Task: estimate the r²SCAN result for LaCuOTe (P4/nmm, no. 129).
Answer: unit-cell edge length a 4.178 Å and lattice constant c 9.376 Å
As measured, LaCuOTe (P4/nmm) has a = 4.178 Å (single crystal, 153 K, single-crystal X-ray diffraction).

Task: estimate the r²SCANh result for ThSi2-type BaGe2.
Answer: unit-cell edge length a 4.812 Å and lattice constant c 14.625 Å
When BaGe2 (I41/amd) is measured, a = 4.769, c = 14.737 Å (diffraction).

Task: estimate the revPBE+D3 result for DyCuGe (P63mc, no. 186).
Answer: unit-cell edge length a 4.216 Å and lattice constant c 6.963 Å
Experimentally, DyCuGe (P63mc) has a = 4.231, c = 7.179 Å (polycrystal, 300 K, powder XRD).

Q: What does PBE give for CdCl2 (R-3m, no. 166)?
A: The unit-cell edge length a is 3.906 Å and the lattice constant c is 20.175 Å.
When it is measured, a = 3.854, c = 17.46 Å (hexagonal).

Q: What does RPBE give for BaCuTeF (P4/nmm, no. 129)?
A: The unit-cell edge length a is 4.501 Å and the lattice constant c is 9.720 Å.
When BaCuTeF (P4/nmm) is measured, a = 4.43, c = 9.371 Å (cell quoted from ICSD entry 245624).

Q: What does r²SCAN give for orthorhombic PbCl2?
A: The unit-cell edge length a is 7.665 Å, the unit-cell parameter b is 4.558 Å and the lattice constant c is 9.176 Å.
In the lab, it shows a = 7.605 Å (compiled crystal data, on the paper's own axes).

Task: estimate the BLYP result for wulfenite (PbMoO4) (I41/a).
Answer: unit-cell edge length a 5.578 Å and lattice constant c 12.517 Å
Experiment gives PbMoO4 (I41/a) a = 5.432 Å (tetragonal).

Task: estimate the AM05 result for L12 Fe3Pt (Pm-3m, no. 221).
Answer: unit-cell edge length a 3.623 Å
In the lab, it shows a = 3.73 Å (L1_2, ordered, below 850 C).

Task: estimate the SCAN result for rock-salt CaSe (Fm-3m).
Answer: unit-cell edge length a 5.922 Å
In the lab, it shows a = 5.932 Å (B1).

Q: What does r²SCAN0 give for PbCrO4 (P21/c)?
A: The unit-cell edge length a is 6.787 Å, the unit-cell parameter b is 7.406 Å, the lattice constant c is 8.748 Å and the angle β between lattice vectors a and c is 127.22 degrees.
As measured, it has b = 7.434 Å (290 K, time-of-flight neutron powder diffraction, on the paper's own axes).

Q: What does revPBE+D3 give for monoclinic CuF2 (P21/c, no. 14)?
A: The unit-cell edge length a is 3.426 Å, the unit-cell parameter b is 4.597 Å, the lattice constant c is 5.373 Å and the angle β between lattice vectors a and c is 120.23 degrees.
When it is measured, a = 3.302, b = 4.56, c = 5.352 Å (295 K, powder X-ray diffraction, on the paper's own axes).

Q: What does optB86b-vdW give for YAuGe (P63mc)?
A: The unit-cell edge length a is 4.441 Å and the lattice constant c is 7.270 Å.
Experimentally, it has a = 4.41, c = 7.309 Å (diffraction).

Q: What does HSE06 give for BaTm2ZnO5 (Pnma, no. 62)?
A: The unit-cell edge length a is 12.164 Å, the unit-cell parameter b is 5.635 Å and the lattice constant c is 6.987 Å.
Experimentally, BaTm2ZnO5 (Pnma) has a = 12.258, b = 5.684, c = 7.01 Å (diffraction, on the paper's own axes).

Task: estimate the r²SCAN result for Rb2AgVS4 (Fddd, no. 70).
Answer: unit-cell edge length a 5.822 Å, unit-cell parameter b 13.519 Å and lattice constant c 23.390 Å
Experimentally, it has a = 5.82, b = 13.359, c = 23.184 Å (diffraction, on the paper's own axes).

Q: What does PBE0 give for NaCl-type SrS?
A: The unit-cell edge length a is 6.034 Å.
Experiment gives it a = 6 Å (rock-salt).

Q: What does revTPSS give for barite-type PbSO4?
A: The unit-cell edge length a is 8.500 Å, the unit-cell parameter b is 5.400 Å and the lattice constant c is 6.995 Å.
When it is measured, a = 8.48 Å (synchrotron powder XRD, on the paper's own axes).

Task: estimate the r²SCAN+U+rVV10 result for tolbachite (CuCl2).
Answer: unit-cell edge length a 6.709 Å, unit-cell parameter b 3.296 Å, lattice constant c 6.517 Å and angle β between lattice vectors a and c 118.40 degrees
Experimentally, CuCl2 (C2/m) has a = 6.799, b = 3.294, c = 6.772 Å (monoclinic layered, 2.55 K, neutron powder diffraction, on the paper's own axes).

Task: estimate the HSE06 result for C15 YRh2.
Answer: unit-cell edge length a 7.470 Å
Experiment gives it a = 7.459 Å (C15 Cu2Mg type).

Q: What does PBE give for NbF5 (C2/m, no. 12) (remark: it relaxed far from the starting structure)?
A: The unit-cell edge length a is 10.455 Å, the unit-cell parameter b is 15.333 Å, the lattice constant c is 5.954 Å and the angle β between lattice vectors a and c is 91.01 degrees.
Experiment gives NbF5 (C2/m) a = 9.627, b = 14.456, c = 5.128 Å (293 K, powder XRD, on the paper's own axes).

Q: What does RPBE give for CrSi (P213, no. 198)?
A: The unit-cell edge length a is 4.627 Å.
As measured, it has a = 4.62 Å (B20 (FeSi type)).

Task: estimate the vdW-DF-cx result for CsCl-type LuPd (Pm-3m).
Answer: unit-cell edge length a 3.394 Å
In experiments on it, a = 3.415 Å (diffraction).

Task: estimate the revPBE+D3 result for B33 ZrNi (Cmcm, no. 63).
Answer: unit-cell edge length a 3.222 Å, unit-cell parameter b 9.837 Å and lattice constant c 4.037 Å
Experiment gives it a = 3.268, c = 4.101 Å (on the paper's own axes).

Task: estimate the revTPSS result for KV2O4(IO3)3 (Ima2, no. 46).
Answer: unit-cell edge length a 13.863 Å, unit-cell parameter b 10.276 Å and lattice constant c 8.056 Å
In the lab, KV2O4(IO3)3 (Ima2) shows a = 14.136, b = 10.201, c = 8.064 Å (293 K, diffraction, on the paper's own axes).

Q: What does revPBE+D3 give for K2B4O7 (P-1)?
A: The unit-cell edge length a is 6.524 Å, the unit-cell parameter b is 9.684 Å, the lattice constant c is 10.491 Å, the unit cell angle ∠(b, c) is 89.41 degrees, the angle β between lattice vectors a and c is 77.06 degrees and the lattice angle γ is 78.81 degrees.